First-principles data

Hf₅C₅O₂ [C2/m], with the lattice vectors of Hf₅N₅O₂; r²SCAN; electronic DOS in a window of about ±0.4 eV centered on the Fermi energy: 0.198 states/eV per atom
Ti₆ZrN₇ [C2/m], -0.75% (001) biaxial strain; GGA-PBE; electronic DOS in a window of about ±0.4 eV centered on the Fermi energy: 0.399 states/eV per atom
TiMo2ReS8 [P3m1]; r2SCAN+rVV10 (remark: doubtful); electronic DOS in a window of about ±0.4 eV centered on the Fermi energy: 0.248 states/eV per atom; spin polarization near the Fermi level: 43.45 %
Al₃Zr₃C₅ [P6₃/mmc], -1% (0001) biaxial strain; GGA-PBEsol; electronic DOS in a window of about ±0.4 eV centered on the Fermi energy: 0.093 states/eV per atom; E_strain: 3.781 meV/atom; mean in-plane normal stress in the tension-positive convention: -5.130 GPa
MnNiSb [I4̄m2]; WC (remark: not the ground state); electronic DOS in a window of about ±0.4 eV centered on the Fermi energy: 0.554 states/eV per atom; maximum site-projected spin moment: 3.868 μ_B; vs experimental value: MnNiSb (F-43m): ordered moment 3.79 μB (for Mn, 15 K, polarized neutron scattering)
Sn3Si5 [Cm], -2.4% uniaxial strain along [100]; LAK (remark: doubtful); electronic DOS in a window of about ±0.4 eV centered on the Fermi energy: 0.072 states/eV per atom
InBPSb [P3m1]; GGA-PBE; electronic DOS in a window of about ±0.4 eV centered on the Fermi energy: 0.327 states/eV per atom
W2GeSi3 [I41md], -1% uniaxial strain along [001]; GGA-PBEsol (remark: doubtful); electronic DOS in a window of about ±0.4 eV centered on the Fermi energy: 0.142 states/eV per atom
Hg₃Mg₅ [P6₃/mcm]; GGA-PBE (remark: doubtful); electronic DOS in a window of about ±0.4 eV centered on the Fermi energy: 0.315 states/eV per atom
Al₉NbTa₂ [Fmmm], under uniaxial strain of +1.6% in the [001] direction; GGA-PBEsol; electronic DOS in a window of about ±0.4 eV centered on the Fermi energy: 0.187 states/eV per atom; E_strain: 3.659 meV/atom; uniaxial stress (+ tensile, − compressive): 4.527 GPa
MoZrN₂ [P6̄]; GGA-PBE; electronic DOS in a window of about ±0.4 eV centered on the Fermi energy: 0.193 states/eV per atom
B19 CdMg; LDA; electronic DOS in a window of about ±0.4 eV centered on the Fermi energy: 0.272 states/eV per atom; ħω_p (directional average): 6.957 eV; orientation-averaged ρλ product: 12.33 10⁻¹⁶ Ω m²
Hf4Co7Ge6 [Im-3m]; GGA-PBEsol; electronic DOS in a window of about ±0.4 eV centered on the Fermi energy: 0.448 states/eV per atom
WTiO4 [Pmn21], at 8 GPa; vdW-DF-cx; electronic DOS in a window of about ±0.4 eV centered on the Fermi energy: 0.402 states/eV per atom
PdPtCo₂ [Cmmm], spin-paired calculation; TPSS; electronic DOS in a window of about ±0.4 eV centered on the Fermi energy: 2.259 states/eV per atom
Ta₂ZrHfS₈ [P2/m], under uniaxial strain of -2% in the [010] direction; GGA-PBE; electronic DOS in a window of about ±0.4 eV centered on the Fermi energy: 0.331 states/eV per atom
SnC₄Si [P3m1]; GGA-PBEsol; electronic DOS in a window of about ±0.4 eV centered on the Fermi energy: 0.215 states/eV per atom
NbRu11 [R32]; GGA-PBEsol; electronic DOS in a window of about ±0.4 eV centered on the Fermi energy: 0.943 states/eV per atom
Si₈C₇Ge [Pm]; vdW-DF-cx; electronic DOS in a window of about ±0.4 eV centered on the Fermi energy: 0.071 states/eV per atom
ZrTi3Si4 [Pm], +3% biaxial strain in the (100) plane; LDA; electronic DOS in a window of about ±0.4 eV centered on the Fermi energy: 0.426 states/eV per atom
AlInB2Sb4 [P-4m2], +2% biaxial strain in the (110) plane, other dimensions held; r²SCAN; electronic DOS in a window of about ±0.4 eV centered on the Fermi energy: 0.110 states/eV per atom
Hf3SiNb2N6 [P-3m1]; GGA-PBEsol; electronic DOS in a window of about ±0.4 eV centered on the Fermi energy: 0.334 states/eV per atom
MoWC [Pna2₁]; GGA-PBEsol; electronic DOS in a window of about ±0.4 eV centered on the Fermi energy: 0.521 states/eV per atom
Fe₆ZrGe₆ [P6/mmm]; GGA-PBEsol; electronic DOS in a window of about ±0.4 eV centered on the Fermi energy: 0.890 states/eV per atom; spin polarization near the Fermi level: -22.10 %; maximum site-projected spin moment: 1.892 μ_B; vs experimental value: ordered moment 1.96 μB (for Fe, 2 K, powder neutron diffraction)